Calculated properties

Crystal & Symmetry & Case & measured & Theory & Remark & Result \\
\hline
Bi₇F₁₁O₅ & C2, No. 5 & - & a = 13.524, b = 5.529, c = 9.189 Å (293 K, powder X-ray diffraction, on the paper's own axes) & DFT (PBE) & - & cell length a 13.632 angstrom; b 5.697 angstrom; unit-cell parameter c 9.328 angstrom; interaxial angle β 95.96 degrees \\
eulytite (Bi₄O₁₂Si₃) & - & - & volume 14.28 Å³/atom (diffraction) & optB86b-vdW & - & cell volume per atom 14 Å^3/atom \\
Ba & Im-3m & - & longitudinal speed of sound 2080 m/s (bcc, 293 K), transverse speed of sound 1160 m/s (W type (bcc)), Debye temperature 110 K (approximate value) & DFT (PBE) & - & longitudinal sound velocity 2.13 km s⁻¹; transverse sound velocity 1.25 km s⁻¹; TD 98.6 K \\
orthorhombic GdO₃Sc & - & geometry: r2SCAN-rVV10 & - & hybrid DFT (HSE06) & on the structure from r²SCAN+rVV10 & electronic dielectric constant 4.21 \\
EuB6 & Pm-3m & - & bulk modulus 167 GPa (200 K, from elastic constants) & vdW-DF-cx & - & B0 156 GPa \\
LiClO4 & Pnma & - & volume 11.91 Å³/atom (173 K, diffraction) & DFT (PBE) & - & cell volume per atom 13 Å^3/atom \\
Li2PbGeS4 & I-42m & - & a = 6.522, c = 7.76 Å & BLYP & - & cell length a 6.472 angstrom; unit-cell parameter c 8.850 angstrom \\
BrFeO₅Te₂ & P2₁/c, No. 14 & - & ordered moment 4.02 μB (single crystal, for Fe, amplitude of incommensurate modulated moment, combined 1.8 K and 5 K data, neutron diffraction) & B3LYP & - & m_spin(Fe) 3.91 μB \\
PrScO3 & Pnma & - & - & r²SCANh & - & electronic dielectric constant 4.34 \\
erbium aluminum garnet (Al₅Er₃O₁₂) & - & - & Debye temperature 630 K & hybrid DFT (HSE06) & - & TD 637 K \\
CuSO4 & Pnma & - & refractive index 1.7 (hydrocyanite, orthorhombic) & revPBE+D3 & of the electrons alone, at long wavelengths & optical index n 2.66; refractive index anisotropy (Δn) 0.292 \\
La5Ge3 & P63/mcm & - & - & revPBE+D3 & - & net spin moment 0.0 μB per atom \\